Simulation summary

SiTi (space group Fm-3m, #225) by r2SCAN → density of states at the Fermi level 0.225 states/eV per atom, mean Fermi velocity 3.482 10⁵ m/s
CoTi (space group P-6m2, #187) by PBEsol → volume 13.0 Å³ per atom
SnCuAg2 (space group Pm, #6) by PBEsol → density 9.829 g/cm³, mean distance to the nearest neighbour 2.798 Å, lattice constant a 5.026 Å, lattice constant b 4.588 Å, lattice constant c 5.833 Å, β of the conventional cell 90.28 °
TiSiO4 (titanium orthosilicate) (space group Cmmm, #65) by PBEsol (remark: doubtful) → static dielectric constant 105.0; vs measured: Ti0.5Si0.5O2 (alloy): static permittivity = 23 (sol-gel film calcined at 600 C, 0.5 kHz to 13 MHz, approximate)
MgIn2SiO6 (space group P-6m2) by PBE+D3(BJ) → electron effective mass 0.20 electron masses
Hf2InKSe6 (space group Amm2, #38), P = 4 GPa by PET-OMat-S (machine-learned potential) (remark: doubtful: the cell's symmetry or starting geometry may have kept it from a lower structure) → volume 27.2 Å³ per atom
CdGa2S4 (cadmium thiogallate) (space group Fd-3m, #227) by PBEsol → bulk modulus 82 GPa
LiMgAuSn (space group F-43m) by PBEsol → lattice constant a 6.599 Å, density 8.018 g/cm³, mean distance to the nearest neighbour 2.857 Å; vs measured: a = 6.465 Å (diffraction)
TaNi2 (space group I4/mmm), at 10 GPa by PBEsol → change in volume -3.822 %
PbZrS (space group P4/nmm, #129) by PBEsol → density of states at the Fermi level 0.372 states/eV per atom
Ba2PbSnH8 (space group P4mm) by PBE+D3(BJ) → volume 15.2 Å³ per atom
Bi2Al4O9 (space group Pbam), +1% biaxial strain in the (001) plane by PET-MAD-S 1.6 (machine-learned potential) → energy relative to the unstrained cell 1.743 meV/atom, mean in-plane stress, positive in tension 2.329 GPa
GaIn2Sb3 (space group Imm2, #44), uniaxial [010] strain of -4.5% by PET-MAD-S 1.6 (machine-learned potential) → energy relative to the unstrained cell 13.88 meV/atom, uniaxial stress, positive in tension -2.968 GPa
NaBiS2 (sodium bismuth sulfide) (space group Cccm, #66) by MACE-MPA-0 (machine-learned potential) → volume 24.2 Å³ per atom
AlGa2PAs2 (space group P3m1, #156), biaxially strained by +1.5% in the (11-20) plane by AM05 → electron effective mass 0.06 electron masses
hcp Mg (space group P63/mmc) by MACE-MPA-0 (machine-learned potential) → lowest optical phonon at the zone centre (negative if imaginary) 119.9 cm⁻¹
IrMgSb2 (space group R3m, #160) by LAK → density of states within about 0.2 eV of the Fermi level 0.525 states/eV per atom, mean Fermi velocity 5.378 10⁵ m/s
CoVHf2 (space group P4/mmm, #123) by MACE-MPA-0 (machine-learned potential) → formation energy -0.14 eV per atom
RuNiAl2 (space group Cmmm), P4/mmm order with 67% unlike pairs by TPSS → density of states within about 0.4 eV of the Fermi level 0.257 states/eV per atom, energy relative to the Cmmm order -10.44 meV/atom
VNiAs2 (space group Pmn2_1, #31), uniaxial [100] strain of +0.8% by CHGNet 0.3.0 (machine-learned potential) (remark: doubtful: it relaxed to a cell whose proportions differ from the given one's by over 8%) → volume 15.1 Å³ per atom
WNiSrBaO6 (space group F-43m, #216), uniaxial [001] strain of +0.8% by PET-OMat-S (machine-learned potential) → volume 13.4 Å³ per atom
Sn2ZrHfSe8, 2D slab, uniaxially strained in-plane by +1.2%, normal to a shortest lattice vector by vdW-DF2 → work function 6.11 eV
Sn3ZnO4 (space group I4mm, #107) by PBE+D3(BJ) → volume 17.0 Å³ per atom
L12 PtCo3, P = 5 GPa by PBEsol → volume 11.5 Å³ per atom
ordered Ge0.5Si0.5O2 (space group Cmmm, #65), +1% (100) biaxial strain, out-of-plane dimension fixed by HSE06@PBE → theoretical band gap 4.30 eV
InScY2N4 (space group C2/m, #12), uniaxial [001] strain of -1.2% by PBEsol → static dielectric constant 48.0
In4Au (space group Ccce, #68) by PBEsol → density 8.997 g/cm³, mean distance to the nearest neighbour 2.835 Å, lattice constant a 6.272 Å, lattice constant b 12.09 Å, lattice constant c 6.388 Å, mean distance from the In site to its 4 nearest neighbours 2.948 Å
Pb4S2SeTe (space group Pm, #6), biaxially strained by +0.75% in the (100) plane by rev-vdW-DF2 → electron effective mass 0.28 electron masses
TaCrN2 (space group Cm, #8), using the CrMoN2 cell parameters by AM05 → magnetic moment 0.08 μB per atom
TiZr2N3 (space group P2_1/m, #11), biaxially strained by +1% in the (010) plane by SevenNet-0 (machine-learned potential) → energy relative to the unstrained cell 2.728 meV/atom, mean in-plane stress, positive in tension 3.760 GPa
ordered Si0.5Ge0.5 (space group I-4m2, #119) by WC → lowest optical phonon at the zone centre (negative if imaginary) 79.64 cm⁻¹
Bi2Sn2SeTe4 (space group Cm, #8) by PET-MAD-S 1.6 (machine-learned potential) → formation energy -0.27 eV per atom